Computed values

Crystal & Space group & Case & Theory & Result & experiment \\
\hline
Ga(OH)3·H2O & Pc, No. 7 & nonmagnetic calculation & r2SCAN+rVV10 & calculated band gap 4.97 eV & - \\
Mg2 Nb1 Ni3 Sb3 & I-4m2, No. 119 & - & DFT-PBE & volume 18.6 Å³/atom & - \\
TlLuMg3S5 & P21/m & - & r2SCAN+rVV10 & density 5.00 g/cm³; energy above competing phases 33 meV/atom; cohesive energy 4.44 eV/atom & - \\
CoGeWO6 & P42nm & - & r2SCAN+U & volume 10.4 Å³/atom & - \\
AgBiF4 & P4/mmm & - & DFT-r2SCAN & volume 15.2 Å³/atom & - \\
As2 Cu1 O8 Zn2 & P-1, No. 2 & - & DFT-PBE & volume 12.7 Å³/atom & volume = 12.06 Å³/atom (diffraction) \\
TmMgAg2Al2 & C2221 & - & DFT-r2SCAN & volume 18.9 Å³/atom & - \\
Re3 Sn2 Ta10 W5 & R-3m, No. 166 & - & DFT-r2SCAN & net magnetic moment 0.00 μB/atom & - \\